Simulation summary

Q: What does DFT (r2SCAN) give for cleavage along a (111) plane decorated with H interstitials in Ir in Fm-3m, #225 (hydrogen sheet concentration 3.91/nm², equivalent to 1 in every 4 primitive planar cells, neutral supercell, split at an interlayer distance of 2.22 Å and then relaxed, H on the exposed face)?
A: The vacuum work function (of the face with H) is 5.47 eV.

Task: estimate the optB88-vdW//rev-vdW-DF2 result for the Mo1 Si2 (112) surface in I4/mmm, #139 (outer planes as cut: Si/Mo/Si/Si at depths of 0.0/0.6/1.3/2.0 Å, axes: 3.2 × 3.2 × 7.9 Å) (remark: not checked against measurements).
Answer: vacuum work function 4.95 eV
In the lab, Mo1 Si2 (I4/mmm) shows a work function of 4.73 eV.

Task: estimate the optB88-vdW//rev-vdW-DF2 result for the Al3 Ti1 (102) surface in I4/mmm, #139 (axes: 3.8 × 3.8 × 8.6 Å) (remark: not checked against measurements).
Answer: vacuum work function 4.17 eV

Q: What does RPBE//rev-vdW-DF2 give for the Si2 V1 (10-10) surface in P6_222, #180 (outer planes as cut: V/Si2/Si/V2 at depths of 0.0/0.6/1.3/2.0 Å) (remark: not checked against measurements)?
A: The vacuum work function is 3.68 eV.
In experiments on Si2 V1 (P6222), the work function is 3.2 eV (298 K).

Task: estimate the RPBE result for Cu(111) with Ni on 1/4 of the lattice sites of the first layer (remark: the added element's arrangement is assumed).
Answer: vacuum work function 4.66 eV

Q: What does r²SCAN+rVV10 give for one layer of pseudomorphic Cu on Ta(110) (remark: the added element's arrangement is assumed)?
A: The vacuum work function is 3.74 eV.

Task: estimate the rev-vdW-DF2 result for the (111) surface of TiSi in Pnma (outer planes as cut: Si/Si/Ti/Si at depths of 0.0/0.3/1.0/1.1 Å, axes: 6.5 × 3.6 × 5.0 Å) (remark: not checked against measurements).
Answer: vacuum work function 4.80 eV

Q: What does r²SCAN+rVV10 give for bare NiSi(010), in the setting Pnma, whose b is the shortest axis (remark: the thin slab distorts; the surface is metastable, as it has a lower form)?
A: The vacuum work function is 4.80 eV.

Q: What does r²SCAN+rVV10 on rescaled PBEsol geometries give for the N1 Ti1 (553) surface in Fm-3m, #225 (unreconstructed, vicinal to N-terminated (111), most stable step-edge termination (PBEsol, mid-range chemical potentials), lowest-coordinated atom 3-fold N, deficit of 0.67 N atoms per period relative to bulk plus terraces) (remark: not checked against measurements)?
A: The vacuum work function is 5.34 eV.
As measured, N1 Ti1 (Fm-3m) has a work function of 3.9 eV (device electrode).

Task: estimate the rev-vdW-DF2 result for the Ni2 Si1 (111) surface in Pnma, #62 (outer planes as cut: Si/Si/Ni/Ni at depths of 0.0/0.2/0.8/0.9 Å, axes: 5.0 × 3.7 × 7.0 Å) (remark: not checked against measurements).
Answer: vacuum work function 5.04 eV
Measurements on Ni2 Si1 (Pnma) find a work function of 4.94 eV.

Task: estimate the optB88-vdW//rev-vdW-DF2 result for the (100) surface of CuAl in C2/m (outer planes as cut: Al/Cu/AlCu/Cu at depths of 0.0/0.1/1.2/2.3 Å, axes: 12.1 × 4.1 × 6.9 Å) (remark: not checked against measurements).
Answer: vacuum work function 4.31 eV

Task: estimate the r²SCAN+rVV10//rev-vdW-DF2 result for the Ir1 Si1 (001) surface in Pnma, #62 (outer planes as cut: Si/Si/Ir/Ir at depths of 0.0/0.8/1.7/2.3 Å, axes: 5.6 × 3.3 × 6.3 Å) (remark: not checked against measurements).
Answer: vacuum work function 5.01 eV
Measurements on Ir1 Si1 (Pnma) find a work function of 5.08 eV (photoemission in UHV).